At the MVS level, MnS2 [P-3m1] (+3.6% biaxial strain in the (0001) plane) shows a magnetization M of 1.00 μB per atom. According to DFT (r2SCAN), NiMoO3 [R-3] has a magnetization M of 0.20 μB per atom. According to DFT (r2SCAN), TiAu2 [I4/mmm] (+1.5% biaxial strain in the (110) plane, other dimensions held) has a magnetization M of 0.20 μB per atom. According to DFT (LDA), CrP2Se6 [R3] (+3% biaxial strain in the (0001) plane) has a magnetization M of 0.22 μB per atom. According to DFT-PBEsol, Ba2FePtO6 [Fm-3m] has a magnetization M of 0.53 μB per atom. At the DFT (r2SCAN) level, Mn3Cr5Fe3Si5 [R3m] (+3% biaxial strain in the (0001) plane) (remark: doubtful) shows a magnetization M of 1.43 μB per atom. At the DFT-PBEsol level, Mn3Co2Ni7 [Pmmm] (-2.25% uniaxial strain along [100], other dimensions held) shows a magnetization M of 1.08 μB per atom. At the TM level, D03 Fe3Si shows a magnetization M of 1.24 μB per atom. As measured, it has a saturation moment per atom of 1.21 μB (D0_3 (AlFe3 type), 6.5 K). According to DFT-PBEsol, H4MnO2Cl2 [C2/m] (+3% uniaxial strain along [001], other dimensions held) (remark: not the ground state) has a magnetization M of 0.56 μB per atom. At the DFT (LDA) level, MoRuCo [P63/mmc] (on the lattice of TaRuCo) shows a magnetization M of 0.00 μB per atom. At the DFT (r2SCAN) level, Pt10CoNi [P2/m] (remark: not the ground state; doubtful) shows a magnetization M of 0.44 μB per atom. At the r2SCAN+D3(BJ)-ATM level, Ti5Al4 [P63/mcm] (on the lattice of Zr5Al4) (remark: doubtful) shows a magnetization M of 0.29 μB per atom. At the DFT (r2SCAN) level, NiAg2Mn2O6 [R-3] (remark: not the ground state) shows a magnetization M of 0.73 μB per atom. At the DFT (LDA) level, AgCrTe2 [R-3m] shows a magnetization M of 0.75 μB per atom. At the DFT-PBEsol level, Fe2Rh5Pt [I4/mmm] (-1.5% biaxial strain in the (001) plane) shows a magnetization M of 0.93 μB per atom. At the LDA+U level, NiRhF6 [P312] shows a magnetization M of 0.37 μB per atom. According to WC, TiMnRh2 [P4/mmm] (on the lattice of ScMnRh2) has a magnetization M of 1.17 μB per atom. At the WC level, Fe7TlN2 [P4/mmm] shows a magnetization M of 1.29 μB per atom. According to DFT-PBEsol, V3Mn4Ga [Pmmm] has a magnetization M of 0.22 μB per atom. At the DFT-PBEsol level, fct CoPt (-2.25% biaxial strain in the (001) plane) shows a magnetization M of 1.08 μB per atom. Experiment gives unstrained CoPt (P4/mmm) a net moment of 1.2 μB/atom. At the hybrid DFT (HSE06) level, SrReTeO6 [P312] shows a magnetization M of 0.11 μB per atom. According to optB88-vdW, Mn2IrO4 [P2/m] has a magnetization M of 1.29 μB per atom. According to HLE17, FeCuP2O6 [R3] has a magnetization M of 0.50 μB per atom. According to DFT-PBEsol, ZrRuCoMg [F-43m] (on the lattice of ZrRuCoAl) has a magnetization M of 0.00 μB per atom.